Calculated properties

WC run on Ti6O [P-31m] finished: theoretical band gap Eg = 0.00 eV
RS-DDH run on MgHg2STe2 [Cm] finished: theoretical band gap Eg = 0.78 eV
HSE run on ordered W0.5Mo0.5Se2 [Cmm2] finished: theoretical band gap Eg = 1.52 eV; vs experimental value: W0.5Mo0.5Se2 (monolayer, P63/mmc): optical gap 1.63 eV (monolayer, 12 K, photoluminescence)
r²SCAN run on PdCu4In3 [P3m1] finished: theoretical band gap Eg = 0.00 eV
HSE run on Hf2PdN [Cmcm] finished: theoretical band gap Eg = 0.00 eV
HSE run on LaPtSnSi [Cmcm] finished: theoretical band gap Eg = 0.00 eV
LDA run on RhGa2 [P4/mmm] finished: theoretical band gap Eg = 0.00 eV
TPSS run on scandium oxyfluoride [Pmmn] finished: theoretical band gap Eg = 4.92 eV
LDA run on C4H12Si [Pnma], external pressure of 8 GPa finished: theoretical band gap Eg = 6.13 eV
RS-DDH run on C6H22Br4N2Sn [P-1], external pressure of 1 GPa finished: theoretical band gap Eg = 6.54 eV
SCAN+rVV10 run on Sb3Ga3N5As [P3m1], at 2 GPa finished: theoretical band gap Eg = 0.00 eV
WC run on Li2MgSi [F-43m] (remark: doubtful: the gap is so narrow that the bands may be crossed or inverted) finished: theoretical band gap Eg = 0.10 eV
BLYP run on ordered CaAl1.5Ga2.5 [Amm2], +2% (010) biaxial strain finished: theoretical band gap Eg = 0.00 eV
TASK run on Pb2SnZnS4 [Pm] finished: theoretical band gap Eg = 2.38 eV
HSE run on Ba3CoV2O9 [P-3m1], using the Ba3CoNb2O9 cell parameters finished: theoretical band gap Eg = 1.94 eV
HSE run on Ba2SnPbO6 [P4/mmm] (remark: doubtful) finished: theoretical band gap Eg = 0.41 eV
HSE06+D3(BJ) run on AuS [C2/m] finished: theoretical band gap Eg = 1.00 eV
r²SCAN run on Ag2HgSnSe2Te2 [C2] (remark: doubtful: the gap is so narrow that the bands may be crossed or inverted) finished: theoretical band gap Eg = 0.04 eV
HSE06+D3 run on PN9 [R-3] finished: theoretical band gap Eg = 4.37 eV
HSE run on ordered Cd0.25Hg0.75Te [Pmn21], -1.5% (001) biaxial strain finished: theoretical band gap Eg = 0.33 eV
HSE run on In5PAs3Sb [Imm2] finished: theoretical band gap Eg = 0.33 eV
HSE run on Ga3In4As4Sb3 [R3m], external pressure of 2 GPa finished: theoretical band gap Eg = 0.61 eV
HSE run on Na3SbO4 [P-43n] finished: theoretical band gap Eg = 4.11 eV
SCAN run on ordered Ga0.2Al0.8P [I-4m2], using the GaAl4As5 cell parameters finished: theoretical band gap Eg = 2.07 eV